Task: estimate the DFT-LDA result for cubic FeTa$_4$S$_8$ (space group F$\bar{4}$3m) (remark: doubtful: it includes the strain energy of another functional's geometry).
Answer: formation energy -1.06 eV/atom

Task: estimate the DFT (PBEsol) result for cubic magnesium antimonide (space group Pn$\bar{3}$m).
Answer: volume 28.7 Å³/atom
When Mg3Sb2 (P-3m1) is measured, the volume is 26.18 Å³/atom (diffraction).

Q: What does DFT (PBE) give for Mn5Rh6CoC3 (space group Pmma)?
A: The lattice constant a is 10.54 Å, the lattice constant b is 2.785 Å and the lattice constant c is 12.55 Å.

Task: estimate the PET-OMat-S (machine-learned potential) result for hexagonal MnBaS$_3$ (space group P6$_3$/mmc).
Answer: lowest optical phonon at the zone centre (negative if imaginary) 44.40 cm⁻¹